Formula & Space group & Case & Theory & Remark & top zone-centre optical mode [cm-1] & expt. \\
\hline
orthorhombic V-W-Rh-Pt compound VWRhPt & Pmmm, No. 47 & +1.5% shear, axes [100] and [001] & HSEsol & without LO-TO splitting & 254 & - \\
tetragonal Hf$_{2}$CuGe (hafnium copper germanide) & P4/mmm, No. 123 & - & MACE-MPA-0 (machine-learned potential) & without LO-TO splitting & 203 & - \\
tetragonal Y$_{2}$Sc$_{2}$O (yttrium scandium oxide) & P4/mmm, No. 123 & - & PBEsol & without LO-TO splitting & 428 & - \\
tetragonal Sr-Sn compound SrSn$_{2}$ & I4$_{1}$/amd, No. 141 & - & PBEsol & without LO-TO splitting & 163 & - \\
ScBiS3 & R3c & +1.6% uniaxial strain along [1-100], other dimensions held & r2SCAN & without LO-TO splitting & 335 & - \\
orthorhombic ordered Sn$_{0.125}$Ge$_{0.25}$Si$_{0.625}$ & Pmm2, No. 25 & biaxially strained by -2.4% in the (100) plane & r2SCAN & without LO-TO splitting & 495 & - \\
Mg8SeSTe6 & Pm & +2% uniaxial strain along [010] & HISS & without LO-TO splitting & 316 & - \\
CaSb2ZrO6 & R3 & - & PBEsol & without LO-TO splitting & 687 & - \\
LiSr2AsO & P4/mmm & - & SevenNet-0+D3(BJ) (machine-learned potential) & without LO-TO splitting & 343 & - \\
baddeleyite titania & - & under biaxial strain of +3% in the (001) plane, other dimensions fixed & r2SCAN & without LO-TO splitting & 765 & unstrained TiO2 (P42/mnm): highest zone-centre phonon = 828 cm⁻¹ (300 K, polarised Raman) \\
trigonal GaAl$_{5}$N$_{6}$ (gallium aluminum nitride) & P31m, No. 157 & - & r2SCAN & without LO-TO splitting & 738 & - \\
trigonal BaGe$_{2}$ (barium digermanide) & P-3m1, No. 164 & in the unit cell of BaSi$_{2}$ & LDA & without LO-TO splitting & 258 & - \\